First-principles data

1. Ga3Al2Sb5 [R3m]: DFT-PBEsol V/N 29 Å3/atom
2. Li4Co3OF8 [Cm], -1% biaxial strain in the (100) plane: SevenNet-0 (machine-learned potential) V/N 10 Å3/atom
3. ω-tantalum: EAM (force field) V/N 17 Å3/atom [expt.: Ta (P-421m): volume 18.41 Å³/atom (diffraction)]
4. La2NiSiS6 [P4/mmm]: MACE-MPA-0 (machine-learned potential) V/N 19 Å3/atom
5. hcp strontium [P63/mmc]: DFT (LDA) V/N 46 Å3/atom [expt.: Sr (Fm-3m): volume 56.32 Å³/atom (diffraction)]
6. ZrWMo4N6 [P3m1], at 8 GPa: DFT-PBEsol V/N 10 Å3/atom
7. niobium nitride (NbN) [I41md]: PET-OMAD-S (machine-learned potential) V/N 11 Å3/atom [expt.: NbN (Fm-3m): volume 10.57 Å³/atom (diffraction)]
8. InGaPAs [R3m]: DFT-PBEsol V/N 24 Å3/atom
9. Sr2ZrHfO6 [Fm-3m]: MACE-MPA-0 (machine-learned potential) V/N 14 Å3/atom
10. Ni3GeSi2 [P21/m], -1% biaxial strain parallel to (001): PET-OMat-S (machine-learned potential) V/N 12 Å3/atom
11. beta-germanium telluride: DFT-PBEsol V/N 26 Å3/atom [expt.: volume 26.81 Å³/atom (diffraction)]
12. Ru3CoNi4 [P2/m]: DFT-PBEsol V/N 12 Å3/atom
13. lithium lanthanum tungstate (LiLaW2O8) [I-4], -3% biaxial strain parallel to (001): DFT-PBEsol V/N 13 Å3/atom
14. MoFePt2 [Pmmm]: EAM (force field) V/N 14 Å3/atom
15. Cr3CuAl2C [Fd-3m]: DFT-PBE V/N 12 Å3/atom
16. ordered Ga0.25Al0.75N [P3m1]: PET-MAD-S 1.6+D3(BJ) (machine-learned potential) V/N 11 Å3/atom
17. CuFeTa2O7 [C2]: DFT-PBEsol V/N 13 Å3/atom
18. CsLiCdF4 [P4/mmm]: MACE-MPA-0 (machine-learned potential) V/N 22 Å3/atom
19. Hf2ZrTiO8 [P-42m], -0.75% biaxial strain in the (001) plane: DFT-PBEsol V/N 11 Å3/atom
20. pyrochlore cadmium pyrotantalate, -1.5% biaxial strain parallel to (001): CHGNet 0.3.0 (machine-learned potential) V/N 13 Å3/atom [expt.: unstrained Cd2Ta2O7 (Fd-3m): volume 12.71 Å³/atom (diffraction)]
21. YScAl2O6 [P-3m1]: MACE-MPA-0 (machine-learned potential) V/N 11 Å3/atom
22. ordered W0.5Mo0.5S2 [P-3m1], -2% biaxial strain parallel to (0001): CHGNet 0.3.0+D3(BJ) (machine-learned potential) V/N 17 Å3/atom
23. ordered Hf0.8Zr0.2N [R-3m], at 9 GPa: PET-OMat-S (machine-learned potential) V/N 11 Å3/atom
24. L12 SnPt3 [Pm-3m]: PET-OMat-S (machine-learned potential) V/N 17 Å3/atom [expt.: volume 16.00 Å³/atom (diffraction)]
25. tetragonal PTO [P4mm], under uniaxial strain of -0.5% in the [001] direction: DFT-PBEsol V/N 13 Å3/atom [expt.: unstrained PbTiO3 (P4mm): volume 12.62 Å³/atom (298 K, diffraction)]
26. zirconium monosulfide (ZrS) [P63/mmc]: DFT-PBE V/N 18 Å3/atom [expt.: ZrS (P4/nmm): volume 19.88 Å³/atom (diffraction)]
27. spinel tin nitride [Fd-3m], at 3 GPa: PET-MAD-S 1.6+D3(BJ) (machine-learned potential) V/N 13 Å3/atom
28. Cu2AuIn2 [P3m1], -1% biaxial strain parallel to (10-10): DFT-PBEsol V/N 17 Å3/atom
29. cubic STO [Pm-3m]: AM05 V/N 12 Å3/atom [expt.: volume 11.91 Å³/atom (diffraction)]
30. Ga6NP5 [C222]: PET-OMat-S (machine-learned potential) V/N 19 Å3/atom
31. beta-gallium(III) oxide: SevenNet-0 (machine-learned potential) V/N 11 Å3/atom [expt.: volume 10.44 Å³/atom (273 K, diffraction)]
32. ZnHfO3 [R3c]: MACE-MPA-0+D3(BJ) (machine-learned potential) V/N 12 Å3/atom